Simulation summary

Crystal & Space group & observed & Method & Transverse wave speed c$_{T}$ in a polycrystalline solid [km/s] & Debye temperature derived from elastic moduli [K] \\
\hline
GaBP$_{2}$ & R3m, rhombohedral & - & PBE & 4.610 & 600.0 \\
B20 nickel monosilicide & - & NiSi (Pnma): Debye temperature 497 K (single crystal, calorimetric, T^3 term of the low-temperature specific heat) & PBE & 2.728 & 405.9 \\